Computed values

When PuBi (Fm-3m) is calculated with r2SCAN (remark: not the ground state), the DOS within ~0.2 eV of E_F is 2.594 states/eV per atom, the ⟨v_F⟩ is 1.225 10⁵ m/s, the spin polarization around the Fermi energy is 93.65 % and the largest on-site spin moment is 5.072 μB. When it is measured, the ordered moment is 0.5 μB (for Pu). We ran PBEsol on the CaGe₃ (101) surface (#139) (d_slab = 12.6 Å) and found that its DOS within ~0.2 eV of E_F is 0.427 states/eV per atom.